Simulation summary

C3Ge3PbSi5 in P3m1, on the lattice of NbSi5C3Ge3 by rSCAN => theoretical band gap 0.0 eV
HfNb2N3 in P2/m by PBE => density of states within about 0.4 eV of the Fermi level 0.417 states/eV per atom
GeIrNiSi in Pm, -2.25% biaxial strain in the (001) plane by rev-vdW-DF2 => density of states within about 0.2 eV of the Fermi level 0.350 states/eV per atom, energy relative to the unstrained cell 12.80 meV/atom, mean in-plane stress, positive in tension -6.545 GPa
omeiite (As2Os), +0.5% biaxial strain in the (010) plane by PBEsol => lattice constant a 5.455 Å, lattice constant b 6.182 Å, lattice constant c 3.025 Å, density 11.07 g/cm³, mean distance to the nearest neighbour 2.443 Å, shortest distance from Os to its first shell of neighbours 2.443 Å; vs measured: As2Os (Pnnm): a = 5.406, b = 6.175, c = 2.994 Å (298 K, diffraction, on the paper's own axes); unstrained As2Os (loellingite, Pnnm): density = 11.191 g/cm³
Hg2Mn2N in Cmmm by PBE => energy of formation 0.6 eV/atom
CsLuO8S2 in C2/m by PBE+D3(BJ) => volume 18 Å³/atom
CaF6Pd in R-3, -2% biaxial strain in the (0001) plane by PBEsol => volume 14 Å³/atom; vs measured: unstrained CaF6Pd (R-3): volume = 14.18 Å³/atom (diffraction)
Cd2Nb in Fddd, on the lattice of Mg2Nb by PBE => theoretical band gap 0.0 eV
wurtzite AlAs in P63mc by PBEsol => elastic constant C33 147.1 GPa, elastic constant C44 31.06 GPa, Poisson's ratio (Hill average) 0.276, Vickers hardness (empirical estimate) 5.757 GPa, longitudinal speed of sound in a polycrystal 5.763 km/s, transverse speed of sound in a polycrystal 3.208 km/s; vs measured: AlAs (F-43m): Poisson's ratio = 0.27, longitudinal speed of sound = 5.7 km/s (approximate, derived from GaAs/AlAs superlattice line frequencies with elastic model, along growth axis, Raman folded acoustic phonons); AlAs (zincblende, F-43m): Vickers hardness = 5 GPa
NbPdS6Ta, sheet by rVV10 => density of states within about 0.2 eV of the Fermi level 0.156 states/eV per atom
NbS8W3 in Pmm2, at 8 GPa by rSCAN => density of states within about 0.4 eV of the Fermi level 0.210 states/eV per atom
C5Ge2Si6Sn in R3m by rev-vdW-DF2 => density of states within about 0.4 eV of the Fermi level 0.130 states/eV per atom
CoIr2PtSi4 in Pm by LDA => density of states within about 0.2 eV of the Fermi level 0.263 states/eV per atom
B3GaN2P2 in P3m1 by rev-vdW-DF2 => density 2.831 g/cm³, mean distance to the nearest neighbour 1.779 Å, lattice constant a 3.081 Å, lattice constant c 13.70 Å, mean distance from the Ga site to its 3 nearest neighbours 1.779 Å
Al3C5Ta3 in P63/mmc by SevenNet-l3i5 (machine-learned potential) (remark: without LO-TO splitting) => top optical phonon 864 cm-1
MgP2Si in R-3m by revPBE (remark: doubtful: it includes the strain energy of another functional's geometry) => energy relative to the Pna21 structure 242.4 meV/atom
HgMg2O4Zn in Amm2 by PBE => density 5.511 g/cm³, mean distance to the nearest neighbour 2.014 Å, lattice constant a 3.351 Å, lattice constant b 7.969 Å, lattice constant c 8.542 Å, mean distance from the Hg site to its 4 nearest neighbours 2.265 Å
Al3B4N7 in Cm, at 2 GPa by r2SCAN+rVV10 => hole mass (harmonic mean over directions) 1.210 m_e
WMo3SeTe7 in Pm, +2.4% biaxial strain in the (001) plane by rev-vdW-DF2 => density of states within about 0.4 eV of the Fermi level 0.395 states/eV per atom, mean in-plane stress, positive in tension 3.331 GPa
CdO3Si in C2/m, -1.5% biaxial strain in the (100) plane by PBE => mean in-plane stress, positive in tension -3.702 GPa
AsMnPt in F-43m by PBEsol => density of states within about 0.2 eV of the Fermi level 0.284 states/eV per atom, mean Fermi velocity 6.199 10⁵ m/s, spin polarisation near the Fermi level 77.19 %, largest spin moment on one atom 3.708 μB
AsB4NSb2 in R3m by r2SCAN => density of states within about 0.2 eV of the Fermi level 0.083 states/eV per atom
FeGeIrV in F-43m, on the lattice of VFeCoGe by LDA => net moment 0.4 μB/atom
TiCoCl6 in R3 by r2SCAN+rVV10 => mean electron mass 2.87 m_e
Tl2SeBr6 in Fm-3m, on the lattice of K2SeBr6 by SCAN => theoretical band gap 1.9 eV
Ir2O8RuW in Pmmm, -4.5% biaxial strain in the (001) plane, other dimensions held by SevenNet-l3i5 (machine-learned potential) => energy relative to the unstrained cell 96.98 meV/atom, mean in-plane stress, positive in tension -36.16 GPa
Si5Sn3 in P3m1 by PBEsol => volume 25 Å³/atom
NV in P63/mmc by PBE => volume 9 Å³/atom; vs measured: NV (Fm-3m): volume = 8.79 Å³/atom (diffraction)
FeCoPdNi in Pmmm, +3% uniaxial strain along [010] by PBEsol => lattice constant a 3.508 Å, lattice constant b 3.694 Å, lattice constant c 3.672 Å, density 9.764 g/cm³, mean distance to the nearest neighbour 2.539 Å, shortest distance from Pd to its first shell of neighbours 2.539 Å
Pb5STe4 in I4/mmm by GFN1-xTB (tight binding) => bulk modulus 93 GPa
Sc2InGaSe6 in R3 by HSEsol => theoretical band gap 1.1 eV
beta-NTa2 by PBE => density of states within about 0.2 eV of the Fermi level 0.334 states/eV per atom